Calculated properties

Crystal	Symmetry	Case	Theory	Remark	Result	observed
ScTaS4	P2/m, #10	-	r2SCAN+D3(BJ)	-	energy of formation -1.59 eV/atom	-
Au6In	P4/mmm, #123	substitutional magnesium impurity at the indium site (Mg_In), 1/4 substitution	PBEsol	doubtful: the k-mesh, or the interpolation on it, may be too coarse	density of states within about 0.4 eV of the Fermi level 0.307 states/eV per atom	-
W2Mo	-	(101)-oriented slab, film thickness ~12 Å, {310}-oriented with respect to the parent cubic axes, Ta in place of the outermost W	optB86b-vdW	-	density of states within about 0.2 eV of the Fermi level 0.616 states/eV per atom	-
WInO4	P-3m1, #164	-	r2SCAN	-	energy of formation -2.01 eV/atom	-
K2Mg2AsBi	P4mm, #99	-	PET-OMat-S (machine-learned potential)	-	bulk modulus 22 GPa	-
TaO2	P21/c	-	r2SCAN	-	volume 11.7 Å³/atom	TaO2 (I41/a): volume = 11.31 Å³/atom (diffraction)
Ga5AlP5As	P3m1, #156	substitutional tin impurity at the phosphorus site (Sn_P) (site 1 of 5), 1/15 substitution	PBEsol	-	substitution energy 1.90 eV	-
Ba4Ca8Al3Pb	Cm, #8	-	r2SCAN+rVV10	doubtful: it includes the strain energy of another functional's geometry	energy of formation -0.22 eV/atom	-
Ba3Tm2O5Cl2	I4/mmm, #139	neutral barium vacancy defect (v_Ba) (12-fold site), 24 atoms per supercell	r2SCAN	-	net spin moment of the cell 10 μB; largest spin moment on one atom 2.097 μB	-
Al2Se5	C2/m	-	sX-LDA	-	calculated widest gap near the Fermi level 1.770 eV; calculated gap between filled and empty levels 1.770 eV	-
Zr2WMoS8	Pm, #6	substitutional tantalum impurity at the zirconium site (Ta_Zr) (site 2 of 2), 1/8 substitution	r2SCAN	-	density of states within about 0.4 eV of the Fermi level 0.509 states/eV per atom	-
Pt5PdTe12	C2/m, #12	neutral platinum vacancy defect (v_Pt) (site 2 of 3), 36-atom host supercell, chemical potentials taken from the elemental phases	r2SCAN+D3(BJ)	-	defect formation energy 2.42 eV	-
MgTi4InN2	P-6m2	P substituting for N, 1 in 8	HSE12	doubtful: the cell isn't fully relaxed	density of states within about 0.4 eV of the Fermi level 0.333 states/eV per atom	-
Ba2ZnO3	C2/c	Bi substituting for Zn, 1 in 4	HSE06	-	calculated widest gap near the Fermi level 1.891 eV; calculated gap between filled and empty levels 1.236 eV; net spin moment of the cell 1 μB; largest spin moment on one atom 0.113 μB	-
AuSnInSe3	Cmcm, #63	(010) surface plane, d_slab = 13.9 Å	r2SCAN+D3(BJ)-ATM	-	ionization energy 5.09 eV	-
zircon-type GdVO4	-	substitutional bismuth impurity at the vanadium site (Bi_V), 1/6 substitution	r2SCAN	-	net spin moment of the cell 42 μB; largest spin moment on one atom 6.941 μB	-